Calculated properties

Crystal, Symmetry, Case, Theory, Remark, Result, measured
La2O2Te, I4/mmm, -, PBEsol, -, average volume per atom 21.6 A^3/atom, volume 22.26 Å³/atom (diffraction)
Hg₃Tl₂S₄, C2/c, -, PBEsol, -, cell parameter a 11.507 angstrom; unit cell dimension b 6.687 angstrom; unit-cell edge length c 12.959 angstrom; unit cell parameter beta 114.79 °, -
CsCl-type CsI, -, r2SCAN+rVV10 optimized structure, r2SCAN0, -, calculated min. direct gap 6.14 eV, band gap 6.2 eV
EuK₂GeSe₅, P2₁/c, -, PBE, it relaxed far from the starting structure, formation enthalpy -1.04 eV/atom, -
Hg₃AsS₄Br, P6₃mc, -, r2SCAN+rVV10, -, cell parameter a 7.476 angstrom; unit-cell edge length c 9.281 angstrom, "a = 7.43, c = 9.364 Å (hexagonal)"
NiMn, P4/mmm, -, "PET-OMat (a learned potential that was trained on PBE), at its own relaxed structure and not DFT's", in space group Pm-3m, average volume per atom 12.3 A^3/atom, volume 11.89 Å³/atom (diffraction)
Rb₂Zn₃Se₄O₁₂, P2₁/c, -, LDA, -, cell parameter a 14.083 angstrom; unit cell dimension b 6.644 angstrom; unit-cell edge length c 14.469 angstrom; unit cell parameter beta 93.68 °, -
alpha-USi₂, -, -, r2SCAN, -, average volume per atom 18.5 A^3/atom, volume 18.14 Å³/atom (diffraction)